Computed values

Q: What does HLE17 give for a (111) surface slab of copper phosphide (Cu<sub>2</sub>P) (thickness of about 12 Å, with substitution of the outermost Cu by Ir)?
A: The work function is 5.93 eV.

Task: estimate the LDA result for the (010) facet of Ni-Cu compound Ni<sub>3</sub>Cu<sub>7</sub> in #12 (3.5 Å slab).
Answer: work function 5.22 eV

Task: estimate the PBEsol result for La3Pt3Ge in P-1 (remark: doubtful: it relaxed to a cell whose proportions differ from the given one's by over 8%).
Answer: B<sub>0</sub> 96 GPa

Q: What does r2SCAN+SOC give for the (11-20) facet of Rh-Au-Zn compound Rh<sub>2</sub>Au<sub>3</sub>Zn<sub>4</sub> in #164 (8.6 Å slab) (remark: doubtful: it includes the strain energy of another functional's geometry)?
A: The E<sub>surf</sub> is 1.38 J m-2.

Task: estimate the TM result for Rb<sub>2</sub>CdSe<sub>2</sub>O<sub>6</sub> in #166.
Answer: theoretical largest gap near E<sub>F</sub> 3.847 eV and theoretical energy separation between the highest filled and lowest empty states 3.847 eV
Experimentally, it has a band gap of 4.75 eV (powder, UV-vis diffuse reflectance).

Task: estimate the PBEsol+D3(BJ) result for the (010) surface of MgCd2Se3 in Imm2 (19.2 Å film).
Answer: ionization potential (IP) 6.00 eV

Q: What does PBEsol give for neutral Ag on the Au site (Ag<sub>Au</sub>) (next to 8 Ag and 4 Au) in Au-Ag compound Au<sub>3</sub>Ag<sub>2</sub> in #139 (25-atom cell, Ag-rich growth conditions)?
A: The energy of formation is -0.01 eV.

Task: estimate the SevenNet-0 (machine-learned potential) result for the Gd-Ti-Ir compound GdTi<sub>2</sub>Ir<sub>2</sub> in #69 (remark: doubtful: it relaxed to a cell whose proportions differ from the given one's by over 8%).
Answer: cell volume per atom 19.3 Å³ per atom

Q: What does HSE06 give for a Ca-on-Sr substitution (Ca<sub>Sr</sub>) in double perovskite Sr<sub>2</sub>AlTaO<sub>6</sub> (1 in every 8 substituted)?
A: The theoretical largest gap near E<sub>F</sub> is 5.269 eV and the theoretical energy separation between the highest filled and lowest empty states is 5.269 eV.

Task: estimate the PBEsol result for a Sn-on-Bi substitution (Sn<sub>Bi</sub>) in calcium bismuth arsenide (Ca<sub>2</sub>BiAs) in #123 (1 in every 8 substituted).
Answer: substitution energy 0.24 eV

Q: What does MS-PBEl give for ytterbium aluminum silicide (YbAl<sub>2</sub>Si<sub>2</sub>) in #164 (remark: doubtful)?
A: The density of states within about 0.2 eV of the Fermi energy is 0.131 states/eV per atom.

Q: What does r2SCAN give for a neutral interstitial Ne atom (Ne<sub>i</sub>) in magnesium indium nitride (Mg<sub>6</sub>In<sub>2</sub>N) in #123 (36-atom supercell, referenced to the pure elements)?
A: The energy of formation is 2.66 eV.

Task: estimate the r2SCAN+D3(BJ) result for As4Se3SBr4 in Cm.
Answer: cell volume per atom 26.4 Å³ per atom

Q: What does HLE17 give for a Fe-on-W substitution (Fe<sub>W</sub>) in tungsten oxide (WO<sub>3</sub>) in #129 (25% Fe doping)?
A: The reflectance at 589 nm is 24.86 %, the n(589 nm) is 2.690, the imaginary part of the refractive index at 589 nm is 0.838, the n(193 nm) is 0.637 and the imaginary part of the refractive index at 193 nm is 1.103.

Task: estimate the SCAN+rVV10 result for Hf substituting for Ti in TiRh3In2 in P4/mmm (1 in 4).
Answer: density of states within about 0.4 eV of the Fermi energy 0.517 states/eV per atom

Q: What does PBEsol give for YPdBC (100) in #129 (5.6 Å slab)?
A: The E<sub>surf</sub> is 2.06 J m-2.

Q: What does vdW-DF2 give for Sb substituting for Si in Fe5Ga2Si in I4/mmm (1 in 4)?
A: The density of states within about 0.4 eV of the Fermi energy is 0.848 states/eV per atom, the spin polarization around the Fermi energy is 15.80 %, the net magnetic moment of the simulation cell (spin only) is 10.68 Bohr magnetons and the largest single-site spin moment (m<sub>max</sub>) is 2.179 Bohr magnetons.

Task: estimate the r2SCAN result for Mn2CoZn in P4mm (remark: doubtful: it includes the strain energy of another functional's geometry).
Answer: E<sub>form</sub> 0.14 eV atom⁻¹

Task: estimate the PET-OMat-S (machine-learned potential) result for a Pt-on-Pd substitution (Pt<sub>Pd</sub>) in La-Pd-Pb compound La<sub>2</sub>Pd<sub>2</sub>Pb in #127 (1 in every 12 substituted).
Answer: substitution energy -0.58 eV

Task: estimate the HISS result for a Cu-on-Co substitution (Cu<sub>Co</sub>) in Co-Pt-Ni-Al compound CoPtNi<sub>2</sub>Al<sub>2</sub> in #99 (1 in every 4 substituted).
Answer: density of states within about 0.4 eV of the Fermi energy 0.285 states/eV per atom, spin polarization around the Fermi energy -1.50 %, net magnetic moment of the simulation cell (spin only) 6.34 Bohr magnetons and largest single-site spin moment (m<sub>max</sub>) 1.951 Bohr magnetons

Q: What does PBEsol+DMFT give for C40 VSi<sub>2</sub> in #180?
A: The largest persistent d-electron local moment in the paramagnet is 0.240 Bohr magnetons, the highest instantaneous on-site magnetic moment of the d electrons is 1.831 Bohr magnetons and the quasi-particle mass in units of the bare band mass is 1.224.

Q: What does HSEsol give for Sn substituting for Zr in ZrTa2NbN4 in P4mm (1 in 4) (remark: doubtful: the cell isn't fully relaxed)?
A: The density of states within about 0.4 eV of the Fermi energy is 0.296 states/eV per atom.

Q: What does PBEsol+DMFT give for a Be-on-Ge substitution (Be<sub>Ge</sub>) in hexagonal Mn<sub>3</sub>Ge (1 in every 6 substituted)?
A: The largest persistent d-electron local moment in the paramagnet is 3.028 Bohr magnetons and the highest instantaneous on-site magnetic moment of the d electrons is 3.330 Bohr magnetons.

Q: What does HSE06 give for an As-on-N substitution (As<sub>N</sub>) (site 1 of 4) in indium gallium nitride (In<sub>5</sub>Ga<sub>2</sub>N<sub>7</sub>) in #119 (7.14% As doping)?
A: The theoretical energy separation between the highest filled and lowest empty states is 0.141 eV.